We ran PET-MAD-S 1.6 (machine-learned potential) on cubic HgTe (F-43m) ((110) in-plane biaxial strain of -3%) and found that its volume is 34.5 Å³ per atom. As measured, unstrained HgTe (F-43m) has a volume of 34.01 Å³/atom (diffraction).
We ran DFT-PBEsol on NiCo7Cu2 (P3m1) (at a pressure of 20 GPa) and found that its volume is 9.8 Å³ per atom.
We ran r²SCAN+rVV10 on C12H16CdN2S8 (C2/m) ((010) in-plane biaxial strain of -1.6%) and found that its volume is 13.4 Å³ per atom.
When Nb3Ru5Ir4 (Pmmm) is calculated with MACE-MPA-0 (machine-learned potential), the volume is 15.2 Å³ per atom.
We ran rVV10 on C8H10Se4 (P2_1) and found that its volume is 12.3 Å³ per atom.
We ran MS-PBEl on Ta7Ni (I4/mmm) and found that its volume is 16.9 Å³ per atom.
When HgSb2SeSCl2 (Cm) ((100) in-plane biaxial strain of +2%) is calculated with DFT-PBEsol, the volume is 27.2 Å³ per atom.
When Nb2TiZr3Ge4 (Amm2) is calculated with DFT-PBEsol, the volume is 17.5 Å³ per atom.
When VTlBa2O6 (R-3) is calculated with DFT-r2SCAN (remark: doubtful), the volume is 14.0 Å³ per atom.
When NiAg6O4 (P6_3mc) is calculated with PBE+U, the volume is 14.9 Å³ per atom.
When AlCsTe2 (Immm) is calculated with MACE-MPA-0 (machine-learned potential), the volume is 42.6 Å³ per atom.
We ran vdW-DF3-opt1 on ZrNi4Zn2Ge (P4/mmm) and found that its volume is 12.8 Å³ per atom.
When Al8Ru2Ni3Rh3 (P4/mmm) (ordered P4/mmm structure with 67% unlike-atom pairs) is calculated with DFT-PBEsol, the volume is 12.7 Å³ per atom.
We ran rev-vdW-DF2 on SnTi2Se6 (P-31m) and found that its volume is 23.2 Å³ per atom.
We ran WC on GaIn5P3Sb3 (Pmm2) and found that its volume is 29.3 Å³ per atom.
When In2Pd4Zr3 (P-3m1) (at a pressure of 9 GPa) is calculated with DFT-HSE06, the volume is 17.3 Å³ per atom.
We ran PET-OMat-S (machine-learned potential) on Pt3Pd5V4 (C2) ((001) in-plane biaxial strain of +4.5%) and found that its volume is 15.1 Å³ per atom.
We ran CHGNet 0.3.0 (machine-learned potential) on scheelite-type ZnSrF4 ((100) in-plane biaxial strain of +0.5%) and found that its volume is 15.1 Å³ per atom. In experiments on unstrained ZnSrF4 (I41/a), the volume is 14.42 Å³/atom (diffraction).
We ran DFT-r2SCAN on NiCa2O4 (I4/mmm) (spin-polarized, FM) and found that its volume is 11.4 Å³ per atom.
We ran PET-OMAD-S (machine-learned potential) on Sc2YLa3O6 (C2/m) (uniaxial strain ε = -1% along [001]) and found that its volume is 19.9 Å³ per atom.
We ran DFT-PBEsol on Sn4SiC3 (R3m) and found that its volume is 17.1 Å³ per atom.
We ran DFT-PBEsol on LiScTe2 (Pmma) and found that its volume is 24.9 Å³ per atom.
When GaAu2Te3 (Cc) is calculated with DFT-PBEsol, the volume is 29.4 Å³ per atom.
We ran DFT-HSE06 on spinel Ni2GeO4 (at a pressure of 5 GPa) and found that its volume is 9.7 Å³ per atom.
We ran CHGNet 0.3.0 (machine-learned potential) on D03 AlCu3 (uniaxial strain ε = -0.5% along [111]) and found that its volume is 12.3 Å³ per atom.
When La3Fe2Co6Ni (R-3m) is calculated with DFT-r2SCAN, the volume is 15.9 Å³ per atom.
We ran DFT (LDA) on YSF (P63/mmc) and found that its volume is 18.8 Å³ per atom. As measured, it has a volume of 19.88 Å³/atom (diffraction).
When hexagonal GaTe (at a pressure of 4 GPa) is calculated with r²SCAN+D3(BJ), the volume is 27.2 Å³ per atom. When GaTe (C2/m) at ambient pressure is measured, the volume is 29.94 Å³/atom (diffraction).
We ran DFT-PBEsol on NbTaN2 (Imm2) and found that its volume is 10.7 Å³ per atom.
We ran PET-OMat-S (machine-learned potential) on UCs2O4 (Cmmm) and found that its volume is 27.5 Å³ per atom.
We ran MACE-MPA-0 (machine-learned potential) on Ru2LiNaSe6 (C2) and found that its volume is 21.5 Å³ per atom.
We ran DFT-PBEsol on ZnAuAgSiS4 (I-4) ((001) in-plane biaxial strain of +1%) and found that its volume is 20.3 Å³ per atom.